sylvanite (AgAuTe₄) by revTPSS => isotropic shear modulus 20.3 GPa, isotropic Young's modulus 51.2 GPa, isotropic Poisson's ratio 0.258, elastic constant C11 59.8 GPa, elastic constant C12 29.0 GPa, elastic constant C13 20.7 GPa
LiCrGe₂O₆ (P2₁/c, #14) by r2SCAN meta-GGA => isotropic shear modulus 63.7 GPa, isotropic Young's modulus 160 GPa, isotropic Poisson's ratio 0.252, elastic constant C11 205 GPa, elastic constant C12 84.8 GPa, elastic constant C13 66.0 GPa
szomolnokite (FeSO₄·H₂O) by DFT (PBEsol) => isotropic shear modulus 26.3 GPa, isotropic Young's modulus 67.6 GPa, isotropic Poisson's ratio 0.283, elastic constant C11 136 GPa, elastic constant C12 60.5 GPa, elastic constant C13 33.6 GPa
Y3Fe5O12 (Ia-3d) by r2SCAN+rVV10 => isotropic shear modulus 75.8 GPa, isotropic Young's modulus 198 GPa, isotropic Poisson's ratio 0.306, elastic constant C11 273 GPa, elastic constant C12 118 GPa, elastic constant C13 118 GPa [experiment: shear modulus 78.33 GPa (garnet, 293 K, Hill average of single-crystal elastic constants, ultrasonic pulse), Young's modulus 200.6 GPa (garnet, 298 K, Hill average of single-crystal stiffnesses), Poisson's ratio 0.29, C11 268 GPa (298 K, ultrasonic velocities), C12 107.7 GPa (garnet, single crystal, 298 K)]